orthorhombic ordered NbW0.5Mo1.5 (Cmm2, no. 35)
functional: SevenNet-l3i5 (machine-learned potential)
cell volume per atom: 16.6 Å^3/atom

tetragonal SrAl2HfO6 (I-42m, no. 121)
functional: r²SCAN
lowest optical-branch frequency at the BZ center (negative for an imaginary mode): -236.5 cm⁻¹

IrCoCu2Al4 (Cmm2)
functional: PBE
cell volume per atom: 13.1 Å^3/atom

trigonal ordered Ga0.25Al0.75N (P3m1, no. 156), +3% biaxial strain in the (0001) plane
functional: PBE0@PBE
calculated band-gap energy: 4.90 eV
experiment: Ga0.25Al0.75N (alloy, wurtzite, P63mc): band gap 5.25 eV (film, 300 K, deep-UV photoluminescence)

TiS (P63/mmc), +1.6% uniaxial strain along [0001]
functional: PBEsol
cell volume per atom: 14.4 Å^3/atom
experiment: unstrained TiS (P63/mmc): volume 15.18 Å³/atom (diffraction)

HfSn2SiO8 (Cmmm)
functional: PBEsol
remark: without LO-TO splitting
maximum zone-center phonon frequency (no LO-TO splitting): 800 cm⁻¹

rhombohedral ordered Ga0.5Al0.5P (R3m, no. 160), -3% biaxial strain in the (0001) plane
functional: r2SCAN+D3(BJ)
total (electronic + ionic) dielectric constant: 11.4

tetragonal Ni3Al2 (P4/mmm, no. 123), +1.5% biaxial strain in the (001) plane
functional: PBEsol
N(E) within ~0.2 eV of E_F: 0.710 states/eV per atom
spin polarization P close to the Fermi level: -8.00 %
strain-induced change in total energy: 3.111 meV per atom
average in-plane normal stress (+ tensile, − compressive): 2.779 GPa

orthorhombic NbMoO5 (Amm2, no. 38), at 2 GPa
functional: PBE
N(E) within ~0.2 eV of E_F: 0.258 states/eV per atom
spin polarization P close to the Fermi level: 8.85 %
largest single-site spin moment (m_max): 0.307 μB

tetragonal Ba2GaSbO6 (P4/mmm, no. 123)
functional: r²SCAN
heat of formation: -2.39 eV per atom

orthorhombic Ti2NbVSi8 (C222, no. 21)
functional: PBEsol
N(E) within ~0.4 eV of E_F: 0.317 states/eV per atom

EuGe2-type calcium disilicide
functional: r²SCAN
cell volume per atom: 21.5 Å^3/atom
experiment: volume 22.25 Å³/atom (diffraction)

orthorhombic Sn2CGe (Pmn21, no. 31)
functional: LDA
N(E) within ~0.2 eV of E_F: 0.087 states/eV per atom

Ba2ZrTiO6 (P4/mmm)
functional: PBE
effective mass of electrons: 0.63 m_0

CdI2-type platinum diselenide, +2.4% biaxial strain in the (0001) plane
functional: LDA
N(E) within ~0.2 eV of E_F: 0.254 states/eV per atom
strain-induced change in total energy: 14.23 meV per atom
average in-plane normal stress (+ tensile, − compressive): 4.876 GPa

FeIr2Ni (P-6m2)
functional: PBEsol
magnetic moment: 0.36 μ_B/atom